Calculated properties

ZnO (F-43m), -1.6% uniaxial strain along [110] by r2SCAN+rVV10 -> volume 11.7 Å³/atom [experiment: unstrained ZnO (P63mc): volume = 11.90 Å³/atom (293 K, diffraction)]
Be₂S₂Se₃TeZn₄ (C2) by r2SCAN -> mean distance from Se to its 4 nearest neighbours 2.385 Å, mean distance from Te to its 4 nearest neighbours 2.563 Å
InGaAl2O6 (R-3) by PBEsol (remark: without LO-TO splitting) -> highest zone-center phonon 686 cm-1
AlGaN₂ (R3m), (0001) plane strained biaxially by +1.6% by PBEsol (remark: without LO-TO splitting) -> highest zone-center phonon 763 cm-1
BaIn₂O₄ (Fd3̄m), at 6 GPa by r2SCAN -> volume 15.4 Å³/atom [experiment: BaIn2O4 (P21/c) at ambient pressure: volume = 14.68 Å³/atom (diffraction)]
AlB₈Cd₃ (P6/mmm) by r2SCAN -> density 5.959 g/cm³, mean distance to the nearest neighbour 2.052 Å, lattice constant a 3.089 Å, lattice constant c 15.20 Å, mean distance from the Cd site to its 12 nearest neighbours 2.696 Å
RhRu₂ (P6̄m2) by PET-OMat-S (machine-learned potential) -> volume 13.9 Å³/atom
Al₂Hf₃Li (P4/mmm) by vdW-DF3-opt1 -> density of states within about 0.2 eV of the Fermi level 0.757 states/eV per atom, shear modulus (Hill average) 35.23 GPa, Young's modulus (Hill average) 91.31 GPa, elastic constant C11 143.7 GPa, elastic constant C12 75.61 GPa, elastic constant C13 50.38 GPa
Al₅As₃InSb₃ (P3m1), (112̄0) plane strained biaxially by -0.5% by HSE06 (remark: without LO-TO splitting) -> highest zone-center phonon 379 cm-1
2H-CSi, ε = +2.4% along [11̄00], all other strain components zero by HSE03 -> calculated band gap 2.98 eV [experiment: unstrained CSi (2H, P63mc): band gap = 3.3 eV (298 K, indirect, approximate)]
SrRuO3 (I4/mcm), +0.5% biaxial strain in the (110) plane by TASK -> density of states within about 0.2 eV of the Fermi level 0.273 states/eV per atom, spin polarisation near the Fermi level -70.38 %, largest spin moment on one atom 1.548 μB [experiment: unstrained SrRuO3 (Pnma): ordered moment = 1.4 μB (for Ru, neutron powder diffraction)]
Cl₄CuIn (I4̄) by r2SCAN (remark: doubtful) -> hole mass (harmonic mean over directions) 8.360 m_e
Rb2Cu2HfS4 (C222), +1.5% uniaxial strain along [001] by LDA+U -> volume 22.5 Å³/atom
Al₇As₃NP₃ (R3m) by HSE06 -> calculated band gap 0.97 eV
K2Li4BiAs (Pmm2) by LMBJ -> calculated band gap 1.31 eV
MoVIr2 (P4/mmm) by optB88-vdW -> calculated band gap 0.00 eV
W (P6/mmm) by r2SCAN -> density of states within about 0.2 eV of the Fermi level 1.249 states/eV per atom, mean Fermi velocity 3.678 10⁵ m/s
MgZn4S3Se2 (R3m), +1.2% uniaxial strain along [1-100] by r2SCAN -> lowest optical phonon at the zone centre (negative if imaginary) 40.26 cm⁻¹
Ge2S3Se (Pm) by r2SCAN+rVV10 (remark: without LO-TO splitting) -> highest zone-center phonon 380 cm-1
LiPdH (P4/mmm) by BEEF-vdW -> density of states within about 0.2 eV of the Fermi level 0.145 states/eV per atom, Drude plasma energy (mean over directions) 5.487 eV, Drude plasma energy (in the basal plane) 5.652 eV, Drude plasma energy (along c) 5.139 eV, resistivity times mean free path, ρλ (mean over directions) 15.60 10⁻¹⁶ Ω m², resistivity times mean free path, ρλ (in the basal plane) 15.77 10⁻¹⁶ Ω m²
AgPd (P4/nmm), 2 + 2 superlattice by HSE06 -> density of states within about 0.4 eV of the Fermi level 0.409 states/eV per atom
Zr2MoAu (P4/mmm), +2.25% shear strain between [100] and [001] by PET-MAD-S 1.6 (machine-learned potential) -> energy relative to the unstrained cell 1.596 meV/atom, shear stress 1.128 GPa
Rb2MgThSe4 (P2/m) by PBEsol -> lowest optical phonon at the zone centre (negative if imaginary) 51.81 cm⁻¹, mean electronic relative permittivity 5.452, long-wavelength refractive index (mean over directions) 2.335
ZrCo2P2 (P-3m1), at 4.5 GPa by HSE06 -> density of states within about 0.2 eV of the Fermi level 0.451 states/eV per atom
In3Al2As3Sb2 (R3m) by MACE-MPA-0 (machine-learned potential) (remark: without LO-TO splitting) -> highest zone-center phonon 324 cm-1
AlInO₃ (R32) by PET-MAD-S 1.6+D3(BJ) (machine-learned potential) -> lowest optical phonon at the zone centre (negative if imaginary) 160.5 cm⁻¹, mean lattice thermal conductivity at 300 K 10.21 W/(m K), lattice thermal conductivity across the c axis at 300 K 10.36 W/(m K), lattice thermal conductivity along the c axis at 300 K 9.919 W/(m K), mean lattice thermal conductivity at 300 K with a single isotope of each element 10.22 W/(m K)
Bi₂FeLa₆Ru (R3m) by HSEsol+SOC -> volume 29.7 Å³/atom
ScHfAu2 (I4/mmm), on the lattice of ScHfIr2 by LDA -> density of states within about 0.2 eV of the Fermi level 0.923 states/eV per atom, mean Fermi velocity 4.528 10⁵ m/s
CdPb₂S₄Sn (R3m), lattice parameters set to Pb₂CdSnSe₄ values by PBEsol -> mean distance from the S site to its 6 nearest neighbours 2.986 Å
AgI₃Mg (R3̄) by PBEsol+D3(BJ) -> calculated smallest direct gap 2.569 eV
MgSeO4 (I-4), +1.5% biaxial strain in the (001) plane, other dimensions held by SevenNet-l3i5+D3(BJ) (machine-learned potential) -> energy relative to the unstrained cell 0.562 meV/atom, mean in-plane stress, positive in tension 0.332 GPa
ceria (CeO2) (Fm-3m), +0.75% uniaxial strain along [001] by HSE06+BSE (remark: doubtful) -> binding energy of the lowest direct exciton 0.428 eV, energy of the lowest bright exciton 3.212 eV, refractive index at 589 nm with excitons 2.740 [experiment: unstrained CeO2 (Fm-3m): refractive index = 2.31 (at 589 nm)]